{"formula": "tetragonal Sc₅SiS₄", "sg": "No. 87", "case": "Sᵢ", "xc": "r2SCAN", "relaxation volume of one S interstitial [Å3]": 30.1, "change in total magnetization of the cell upon insertion of one S atom [μ_B]": 0.00}
{"formula": "cubic In₅CaO₈ (1 0 0) surface", "sg": "No. 216", "xc": "r2SCAN", "remark": "on (100), next to In and O", "H₂ dissociation barrier relative to the adsorbed molecule at the r2SCAN level [eV]": 0.69, "ΔE‡_diss from H₂(g) (r²SCAN) [eV]": 0.625, "E_TS for H₂ dissociation in r2SCAN [eV]": 0.62}
{"formula": "trigonal TlKCO₃", "sg": "No. 164", "xc": "r2SCAN+rVV10", "crystal density [g cm⁻³]": 5.26, "decomposition energy (negative if stable) [meV per atom]": 8, "cohesive energy per atom [eV atom⁻¹]": 4.83}
{"formula": "monoclinic RuGdSr₂O₆ (1 1 1) surface", "sg": "No. 14", "xc": "r2SCAN", "E_surf [J m⁻²]": 1.19}
{"formula": "orthorhombic BiY₃Te₂ (0 1 0) surface", "sg": "No. 71", "xc": "r2SCAN", "E_surf [J m⁻²]": 0.44}
{"formula": "trigonal platinum ditelluride", "sg": "No. 164", "xc": "r2SCAN+D4", "energy cost of exfoliation per unit area (ΔE_exf) [meV/Å²]": 23.2, "exfoliation energy without dispersion correction [meV/Å²]": 5.98}
{"formula": "orthorhombic Mg₁₅SrSe₈S₈", "sg": "No. 42", "xc": "r2SCANh", "formation enthalpy [eV atom⁻¹]": -1.60}
{"formula": "geikielite (MgTiO3)", "sg": "R-3", "case": "(10-14) surface", "xc": "PBEsol", "ionization energy [eV]": 6.93}
{"formula": "orthorhombic TiGdO₃", "xc": "r2SCAN+U", "crystal density [g cm⁻³]": 7.09, "decomposition energy (negative if stable) [meV per atom]": -60}
{"formula": "monoclinic ordered AgGaTe₁.₅Se₀.₅ (1 0 1) surface", "sg": "No. 5", "xc": "r2SCAN+rVV10", "E_surf [J m⁻²]": 0.43}
{"formula": "monoclinic Ti₁₁MgO₂₀", "sg": "No. 8", "xc": "r2SCAN+U", "formation enthalpy [eV atom⁻¹]": -3.24}
{"formula": "orthorhombic AlMg₂AgSe₄", "sg": "No. 31", "xc": "r2SCAN", "total magnetic moment per atom [Bohr magnetons per atom]": 0.00}
{"formula": "orthorhombic SnPtCa", "sg": "No. 62", "xc": "r2SCAN", "mean E_vac for a set of vacancies [eV]": 1.51}
{"formula": "Zr27Ti9BN35", "sg": "Cm", "case": "no spin", "xc": "r2SCAN", "cell volume per atom [Å³/atom]": 11.5}
{"formula": "orthorhombic IrCa₃", "sg": "No. 62", "xc": "r2SCAN", "calculated bandgap [eV]": 0.00}
{"formula": "tetragonal Cu₂LaGe₂ (1 0 3) surface", "sg": "No. 139", "xc": "r2SCAN", "remark": "on (103), N next to La, H to Ge and La", "ΔE‡_diss from NH₃(g) (r²SCAN) [eV]": 0.53, "NH₃ dissociation barrier relative to the adsorbed molecule at the r2SCAN level [eV]": 1.36, "E_TS for NH₃ dissociation in r2SCAN [eV]": 0.528}
{"formula": "LiScGeO4", "sg": "Pnma", "xc": "r2SCAN", "ε_STH − ε_VBM [eV]": 2.08, "self-trapping energy of the hole polaron [eV]": 0.774}
{"formula": "monoclinic PdNa₂Br₆", "sg": "No. 14", "xc": "r2SCAN+rVV10", "total magnetic moment per atom [Bohr magnetons per atom]": 0.00}
{"formula": "monoclinic lithium magnesium germanate", "sg": "No. 7", "measured": "Li2MgGeO4 (orthorhombic Pmn2_1, Pmn21): band gap 5.47 eV (powder, 300 K, diffuse reflectance spectroscopy)", "xc": "HSE06", "calculated minimum direct band gap [eV]": 5.90, "calculated band gap including spin-orbit coupling [eV]": 5.90}
{"formula": "rhombohedral AlSc₃O₆", "sg": "No. 148", "xc": "r2SCAN", "Debye velocity v_D [km s⁻¹]": 5.48, "maximum speed of sound in any direction [km s⁻¹]": 9.65, "min. single-crystal sound speed (all directions) [km s⁻¹]": 4.45, "Z_ac (polycrystalline) [MRayl]": 35.4, "minimum lattice thermal conductivity at 300 K (Cahill model) [W/m·K]": 1.50}
{"formula": "Ba2NF", "sg": "R-3m", "xc": "r2SCAN+rVV10", "cell volume per atom [Å³/atom]": 22.5}
{"formula": "rhombohedral BiRbS₂", "sg": "No. 166", "xc": "r2SCAN+rVV10", "cell volume per atom [Å³/atom]": 28.3}
{"formula": "orthorhombic CdYCsSe₃ (0 1 1) surface", "sg": "No. 63", "xc": "r2SCAN+rVV10", "E_surf [J m⁻²]": 0.49}
{"formula": "hexagonal GaLaCa", "sg": "No. 194", "xc": "HSE06", "calculated bandgap [eV]": 0.00}